Calculated properties

Within r2SCAN meta-GGA, Li2ScInS4 (P2/m) is found to have a volume of 18.4 Å³ per atom.
Within r2SCAN+rVV10, α-InCl (P213) is found to have a volume of 28.0 Å³ per atom. In the lab, it shows a volume of 29.56 Å³/atom (diffraction).
Within r2SCAN meta-GGA, V4MoAl (P4/mmm) is found to have a volume of 14.2 Å³ per atom.
Pu4Cl5F4 (I4/m) was studied in r2SCAN+U, where its volume equals 19.9 Å³ per atom.
Within r2SCAN meta-GGA, Mg2Pd2Sn (P4/mbm) is found to have a volume of 17.9 Å³ per atom.
ErU2O2S3 (I4/mmm) was studied in r2SCAN meta-GGA, where its volume equals 19.3 Å³ per atom.
VCo4Ni2 (P1) was studied in r2SCAN meta-GGA, where its volume equals 10.9 Å³ per atom.
Within r2SCAN meta-GGA, KRu2O6 (P-31m) is found to have a volume of 15.1 Å³ per atom.
Within r2SCAN meta-GGA, MnCr2Te4 (Fdd2) is found to have a volume of 25.5 Å³ per atom.
Within r2SCAN meta-GGA, LaCu2Ga3 (P6/mmm) is found to have a volume of 17.3 Å³ per atom.
Within r2SCAN meta-GGA, La4YMg (P4/mmm) is found to have a volume of 35.3 Å³ per atom.
BaPb3S4 (Cmmm) was studied in r2SCAN+rVV10, where its volume equals 27.8 Å³ per atom.